formula, symmetry, system, lab value, method, result
tin antimonide, P4/mmm, [110] axis strained uniaxially by +0.75%, unstrained SnSb (Fm-3m): volume = 28.79 Å³/atom (diffraction), DFT-PBE, volume 29.7 Å³ per atom
La2ScTaO7, Cmmm, -, -, DFT-r2SCAN, formation energy -3.48 eV per atom
Pb2ZrTiO6, P4mm, -3.6% biaxial strain in the (110) plane, -, PET-MAD-S 1.6+D3(BJ) (machine-learned potential), volume 12.9 Å³ per atom
MgZnSn4O10, Amm2, -, -, SevenNet-0 (machine-learned potential), bulk modulus 133 GPa
TiW, Pm-3m, "under biaxial strain of +1% in the (001) plane, other dimensions fixed", -, DFT-PBE, "density of states within about 0.2 eV of the Fermi level 1.719 states/eV per atom; mean Fermi velocity 4.344 10⁵ m/s; energy relative to the unstrained cell 4.154 meV/atom; mean in-plane stress, positive in tension 3.876 GPa"
antimony sulfoiodide, P2_1/m, -, SbSI (Pnma): band gap = 1.88 eV, HSE06@PBE, calculated band gap 2.01 eV
W2SnReS8, P3m1, -, -, rVV10, volume 19.7 Å³ per atom
CdTiO2Te, P4/mmm, -, -, MACE-MPA-0 (machine-learned potential), formation energy -1.52 eV per atom
ordered HgTe0.5S0.5, Fmmm, -, -, DFT-r2SCAN, volume 26.4 Å³ per atom
ScRh3C, Pm-3m, -, -, DFT-PBEsol, lowest optical phonon at the zone centre (negative if imaginary) 131.1 cm⁻¹
WMo3Se4Te4, Pm, -, -, HSEsol, calculated smallest direct gap 1.394 eV
K2MnNiF7, Imma, -, -, PBE+U, formation energy -2.82 eV per atom